First-principles data

* La2AlTaO7 in Cmmm: DFT (PBE) theoretical direct gap Eg,dir 0.718 eV
* WAlN2 in P3m1: LDA (VWN) theoretical energy band gap 0.00 eV
* W4SeTe7 in P3m1, under biaxial strain of -2% in the (0001) plane: rev-vdW-DF2 a 3.435 Å, cell length c 28.25 Å, mass density 9.818 g/cm^3, average nearest-neighbor distance 2.696 Å, smallest first-neighbour distance of tellurium 2.721 Å, longest Te–neighbour distance in the first coordination sphere 2.729 Å
* Ba3ZrTi2O9 in Amm2, uniaxial strain ε = -2% along [100]: DFT (PBE) (remark: doubtful) reciprocal of the direction-averaged inverse hole effective mass 1.417 m_0
* SrTiO3 (strontium titanate) in Imma, -1.5% uniaxial deformation along [100], cell otherwise fixed: DFT (PBEsol) theoretical direct gap Eg,dir 1.983 eV; vs measured: unstrained SrTiO3 (cubic perovskite): smallest direct gap = 3.75 eV (298 K, Gamma-Gamma)
* ZrSe2, sheet: HSE06 hybrid DFT conduction band minimum below the vacuum level 5.02 eV
* Sr2TiSnO6 in P4/m, lattice parameters set to Sr2HfSnO6 values: PW91 reciprocal of the direction-averaged inverse hole effective mass 1.206 m_0
* KLiTa2O6 in Cmmm: r2SCAN meta-GGA theoretical energy band gap 2.67 eV
* Au2ZnGeS4 in I-42m, under 1.5 GPa pressure: DFT (PBEsol) theoretical energy band gap 0.00 eV
* MgZnO2 in R3m, -2.25% biaxial strain in (10-10), no Poisson relaxation: rigid-ion Morse (force field) (remark: without LO-TO splitting) ω_max(Γ) 690 cm^-1
* La3Pt3As4 in I-43d: PET-MAD-S 1.6 (machine-learned potential) Hill-averaged shear modulus GH 38.43 GPa, VRH-averaged elastic modulus E 101.2 GPa, C11 143.6 GPa, C12 66.04 GPa, C44 38.22 GPa, VRH Poisson's ratio 0.316
* WSeTe in Amm2: rev-vdW-DF2 ΔE vs. Pnnm order 18.62 meV per atom
* YScAlN3 in P3m1: r2SCAN meta-GGA formation energy from the elements -1.73 eV per atom
* high tridymite (silica): DFT (PBE) volume 17.3 Å3/atom; vs measured: volume = 15.23 Å³/atom (diffraction)
* AuBiCl4 in Cmmm: PBE+D3(BJ) a 8.797 Å, b lattice parameter 9.789 Å, cell length c 4.009 Å, mass density 5.269 g/cm^3, average nearest-neighbor distance 2.680 Å, smallest first-neighbour distance of gold 2.617 Å
* CoZnTe2 in P-3m1, +1.5% uniaxial deformation along [11-20], cell otherwise fixed: DFT (PBEsol) average nearest-neighbor distance 2.616 Å, smallest first-neighbour distance of tellurium 2.666 Å, longest Te–neighbour distance in the first coordination sphere 2.858 Å
* WMo3S8 in Pmm2, +1.2% biaxial strain in the (010) plane: optB88-vdW (remark: doubtful) effective mass of electrons 0.75 m_0
* Th2Ag in I4/mcm, on the lattice of Th2Cu: DFT (PBEsol) softest optical mode frequency at q = 0 (negative if unstable) 67.15 cm^-1
* YSc2InN4 in I-4m2: PBE0 theoretical energy band gap 2.47 eV
* half-Heusler ZrPdSn, under biaxial strain of +1.5% in the (111) plane: HSE06 hybrid DFT theoretical energy band gap 0.50 eV
* TlSbI4 in Cmmm: DFT (PBEsol) (remark: doubtful) direction-averaged optical dielectric constant 7.792
* Pb2SSe in P4/mmm, -1.2% biaxial strain in the (001) plane: PET-MAD-S 1.6 (machine-learned potential) volume 27.6 Å3/atom
* InAl3PAs3 in Pm: DFT (PBEsol) formation energy from the elements -0.38 eV per atom
* NaLiTe2 in P6_3/mmc: DFT (PBEsol) (remark: without LO-TO splitting) ω_max(Γ) 207 cm^-1
* Sb10Te3 in R-3m, under biaxial strain of +3% in the (0001) plane: PET-OMat-S (machine-learned potential) strain energy 11.69 meV per atom, half-trace of the in-plane stress tensor (compression negative) 1.903 GPa
* Ga2H3P3O9 in P63/m, on the lattice of Sc2H3P3O9: r2SCAN+rVV10 theoretical direct gap Eg,dir 5.764 eV
* rock-salt BaSe in Fm-3m, at 1 GPa: r2SCAN meta-GGA theoretical energy band gap 2.28 eV; vs measured: BaSe (Fm-3m) at ambient pressure: band gap = 3.7 eV
* SnO (tin monoxide), free-standing 2D crystal: DFT (PBE) (remark: without LO-TO splitting) ω_max(Γ) 508 cm^-1
* Ta3WC2N2 in Cm: DFT (PBE) smallest first-neighbour distance of carbon 2.200 Å, longest C–neighbour distance in the first coordination sphere 2.266 Å
* KNa2Mn2F7 in I4/mmm: PBE+U theoretical Eg sampled on the k-grid (possibly larger than the full-zone gap, set to 0 when less than 0.1 eV) 3.38 eV
* CdZnS2 in P6_3mc: WC effective mass of electrons 0.14 m_0
* rhombohedral bismuth ferrite in R3c: DFT (PBEsol) max. atomic spin moment ms 3.667 Bohr magnetons; vs measured: ordered moment = 3.7 μB (perovskite, for Fe, neutron diffraction)